Calculated properties

NaLiThN2 (P-3m1) was studied in r²SCAN, where its net spin moment equals 0.00 Bohr magnetons per atom.
SrLaNi4Pt6 (P6/mmm) was studied in r²SCAN, where its ρ equals 13.39 g/cm³, its ΔE vs. competing phases equals 14 meV per atom, its cohesive energy equals 5.48 eV/atom and its electronic DOS g(EF) equals 0.67 per eV per atom.
Within r²SCAN, MnFeIrO6 (P42nm) is found to have a heat of formation of -1.45 eV/atom.
Measurements on Na2WO4 (Fd-3m) find a volume of 13.59 Å³/atom (298 K, diffraction) and a formation enthalpy of -1541.8 kJ/mol, or -2.2828 eV/atom (cubic, 298 K). Within PBEsol, Na2WO4 (Fd-3m) (compare: elements) is found to have a PBEsol equilibrium volume of 13.49 Å³ per atom and an E_form at the PBEsol level of -2.172 eV/atom.
strontium hydroxide (Pnma) was studied in r²SCAN+rVV10, quasi-harmonic to first order, where its direction-averaged linear expansion coefficient αL(300 K) computed with the r2SCAN functional equals 19.7 ×10⁻⁶ K⁻¹, its Grüneisen γ (300 K, r²SCAN) equals 1.09 and its r2SCAN thermal pressure coefficient at 300 K equals 2.61 MPa/K.
Within r²SCAN, KCuF4 (I4/mcm) is found to have a ρ of 3.23 g/cm³ and a cohesive energy of 3.53 eV/atom.
TiSiP2N6 (C2/c) was studied in r²SCAN, where its calculated min. direct gap equals 1.61 eV.
TlBiHg2S4 (P2/c) was studied in r²SCAN+rVV10, where its V/N equals 25.8 Å³ per atom.
VSBr3 (Cmm2) was studied in r²SCAN+U+rVV10, where its ρ equals 3.93 g/cm³, its ΔE vs. competing phases equals 239 meV per atom and its electronic DOS g(EF) equals 0.35 per eV per atom.
Within r²SCAN, Ru3Ir4B5 (P-6m2) is found to have a net spin moment of 0.00 Bohr magnetons per atom.
Within r²SCAN, PtHgGa (P4/nmm) is found to have a ρ of 13.03 g/cm³, a cohesive energy of 3.36 eV/atom and an electronic DOS g(EF) of 0.357 per eV per atom.
Experimentally, LiZn (Fd-3m) has a volume of 15.14 Å³/atom (diffraction). Within r²SCAN, NaTl-type LiZn (Fd-3m) is found to have a V/N of 14.2 Å³ per atom.